Compound  Symmetry  Case  Theory  Remark  Result  measured
BI3  P63/m, no. 176  -  LDA  -  theoretical smallest valence-to-conduction band gap at the same k-point 2.505 eV  -
L21 InPd2Mn  -  -  r²SCAN  without LO-TO splitting  top zone-centre optical mode 183 cm⁻¹  -
Co4YMg  F-43m, no. 216  -  PET-OMat-S (machine-learned potential)  -  longitudinal wave velocity of the polycrystalline aggregate 4.794 km/s; isotropic aggregate VS 2.236 km/s; Debye temperature derived from elastic moduli 308.2 K  -
SnSrLa2O6  R-3, no. 148  -  PBEsol  without LO-TO splitting  top zone-centre optical mode 604 cm⁻¹  -
B2Al4P5As  P3m1, no. 156  (0001) in-plane biaxial strain of +1.5%  HSE06  -  mean atomic volume 18.3 Å3/atom  -
CuRuHf2  Fm-3m, no. 225  -  PBEsol  -  density of electronic states g(E) within roughly 0.2 eV on either side of the Fermi level 0.731 states/eV per atom; ⟨vF⟩ 3.820 10⁵ m/s  -
Ga2CuAg  I4/mmm, no. 139  -  r²SCAN  -  formation energy per atom 0.09 eV per atom  -
CdP2  Pna21, no. 33  -  PBEsol  -  frequency of the lowest Γ-point optical mode (negative values denote imaginary frequencies) 56.18 cm⁻¹; direction-averaged lattice contribution to the thermal conductivity at 300 K 9.320 W/m·K; directionally averaged lattice thermal conductivity at 300 K without isotope scattering 9.519 W/m·K  CdP2 (P43212): thermal conductivity = 15 W/(m K) (single crystal, 300 K)
NbKO3  P4mm, no. 99  [001] axis strained by +2%, remaining dimensions unchanged  SevenNet-l3i5 (machine-learned potential)  -  ΔE vs. the undeformed cell 1.501 meV per atom; σ (uniaxial, tension positive) 1.623 GPa  -
LiRh2Al  Fm-3m  -  OFR2  -  mean atomic volume 12.6 Å3/atom  -
MnFe7  Im-3m, no. 229  -  HSE06  -  theoretical bandgap 0.00 eV  -
ZnCuRu  P4/nmm, no. 129  at the lattice parameters of RuCuAl  r²SCAN  -  average nearest-neighbor distance 2.518 angstrom; ⟨dNN⟩ (Zn site, 14-fold coordination) 2.724 angstrom  -
NbZnLaSrO6  P1, no. 1  -  LDA  doubtful: it includes the strain energy of another functional's geometry  formation energy per atom -3.08 eV per atom  -
Hf3SiO8  P-43m, no. 215  -  PET-OMAD-S (machine-learned potential)  -  longitudinal wave velocity of the polycrystalline aggregate 6.399 km/s; isotropic aggregate VS 3.328 km/s; Debye temperature derived from elastic moduli 510.4 K  -
Ba2Rb2AsSb  P4mm, no. 99  -  PET-MAD-S 1.6 (machine-learned potential)  -  frequency of the lowest Γ-point optical mode (negative values denote imaginary frequencies) 16.55 cm⁻¹  -
SrCaCuGa  Amm2  -  SCAN  -  density of electronic states g(E) within roughly 0.2 eV on either side of the Fermi level 0.787 states/eV per atom; ⟨vF⟩ 4.273 10⁵ m/s  -
Al3Ni2Ta  P4/mmm, no. 123  -  r²SCAN  -  mean atomic volume 13.3 Å3/atom  -
CsMg4P2As  P4/mmm  -  PBEsol+D3(BJ)  -  mean atomic volume 23.9 Å3/atom  -
LiNa2SbS4  P-42m, no. 111  -  PET-OMat-S (machine-learned potential)  -  formation energy per atom -0.78 eV per atom  -
Cs2TeO4  I-42m, no. 121  -  PBEsol  -  mean atomic volume 33.0 Å3/atom  -
In2SbBi  P-4m2  -  r²SCAN  -  bulk modulus 40 GPa  -
SnSrO3  Imma, no. 74  under +1.5% shear between [010] and [100]  EV93  -  orientationally averaged electronic relative permittivity εr,∞ 4.088; n_avg (long-wavelength limit, mean over directions) 2.022  -
BeKP  P-6m2, no. 187  -  PET-MAD-S 1.6+D3(BJ) (machine-learned potential)  -  frequency of the lowest Γ-point optical mode (negative values denote imaginary frequencies) 130.9 cm⁻¹; direction-averaged lattice contribution to the thermal conductivity at 300 K 18.53 W/m·K; κ_lat ⊥ c at 300 K 24.44 W/m·K; phonon thermal conductivity along the c-axis at 300 K 6.719 W/m·K; directionally averaged lattice thermal conductivity at 300 K without isotope scattering 18.92 W/m·K  -
Sc2O  P63mc, no. 186  -  HSE06  -  mean atomic volume 15.5 Å3/atom  -
In4Ga2NPSb4  Pmm2  -  HSE06  -  formation energy per atom -0.03 eV per atom  -
CoSnCl5F  P1  at 0.5 GPa  PBEsol  -  frequency of the lowest Γ-point optical mode (negative values denote imaginary frequencies) 80.20 cm⁻¹  -
Zn3MgS4  P-43m, no. 215  (001) in-plane biaxial strain of -1.5%  evGW0@PBEsol  -  theoretical bandgap 3.74 eV  Zn0.75Mg0.25S (alloy, P63mc): band gap = 3.95 eV (film, 300 K, optical transmission)
BiCd2SbO6  R-3, no. 148  -  HISS  -  c13 104.4 GPa; c33 214.6 GPa; c44 71.20 GPa; Poisson's ratio (Hill) 0.305; longitudinal wave velocity of the polycrystalline aggregate 5.703 km/s; isotropic aggregate VS 3.021 km/s  -
AgPt2Ta  I4/mmm, no. 139  -  HSEsol  without LO-TO splitting  top zone-centre optical mode 196 cm⁻¹  -
Sn2CdO2Br2  C2/m, no. 12  -  LDA  doubtful: it includes the strain energy of another functional's geometry  formation energy per atom -1.32 eV per atom  -
AlZnCa  C2/m, no. 12  -  PBEsol  -  frequency of the lowest Γ-point optical mode (negative values denote imaginary frequencies) 103.0 cm⁻¹; electron-phonon coupling constant λ 0.374; electron MFP at 300 K 7.734 nm  -
Cd3BeS2Se2  R3m, no. 160  -  PET-OMAD-S (machine-learned potential)  -  shear modulus (VRH average) 18.73 GPa; Young's modulus (Voigt–Reuss–Hill average) 50.86 GPa; c11 82.35 GPa; c12 43.76 GPa; c13 43.66 GPa; c33 115.0 GPa  -